Compound	Space group	Case	observed	Theory	Volume [Å³/atom]
GaN	-	+0.5% biaxial strain in the (0001) plane	unstrained GaN (P63mc): volume 11.52 Å³/atom (diffraction)	GFN1-xTB (tight binding)	13.1
NbHfCN	#156	-	-	r²SCAN	11.4
ordered InP0.5As0.5	#160	+2.4% biaxial strain in the (0001) plane	-	PET-OMAD-S (machine-learned potential)	27.7
Mo	-	-	volume 15.58 Å³/atom (diffraction)	GGA-PBEsol	15.3
ordered Ca0.5Sr0.5O2	#12	-	-	r²SCAN+D4	13.4
AlLaO3	#140	at 16 GPa	AlLaO3 (Pm-3m) at ambient pressure: volume 11.11 Å³/atom (diffraction)	PET-OMat-S (machine-learned potential)	10.3
Sr2Li2CTe	#31	+1.6% uniaxial strain along [100]	-	PET-OMat-S (machine-learned potential)	23.6
AlIn2Sb3	#119	-	-	r²SCAN	33.2